Simulation summary

Calculations on ScGaAlN3 [P3m1] with PET-MAD-S 1.6 (machine-learned potential) yield a volume of 9.6 Å³/atom. With r²SCAN, we obtain for TiNiAl4 [Amm2] a volume of 14.4 Å³/atom. With HSE06, we obtain for Nb4InB2P [P-6m2] a volume of 15.2 Å³/atom. With r²SCAN+D3(BJ), we obtain for LaOH [R-3m] a volume of 15.6 Å³/atom. With PBEsol, we obtain for Sr6Sb2AsBr3 [C2/m] a volume of 34.3 Å³/atom. Calculations on RbSc2Cl7 [Cmmm] (+3% biaxial strain in the (001) plane) with PBEsol yield a volume of 27.0 Å³/atom. Calculations on Zr3GeO8 [I-42m] with rigid-ion Morse (force field) yield a volume of 11.1 Å³/atom. As measured, it has a volume of 10.91 Å³/atom (diffraction). Calculations on Ti3TaIn2 [P-3m1] with WC yield a volume of 17.8 Å³/atom. Calculations on AlPO4 [I-4] with r²SCAN yield a volume of 15.4 Å³/atom. Experimentally, it has a volume of 12.94 Å³/atom (diffraction). Calculations on In4Sn [C2/m] with r²SCAN yield a volume of 26.5 Å³/atom. Calculations on SrMoO4 [C2/c] with PBEsol (remark: doubtful: it relaxed to a cell whose proportions differ from the given one's by over 8%) yield a volume of 14.2 Å³/atom. In experiments on SrMoO4 (I41/a), the volume is 14.55 Å³/atom (diffraction). With vdW-DF3-opt2, we obtain for InGaAl6N8 [P3m1] a volume of 11.3 Å³/atom.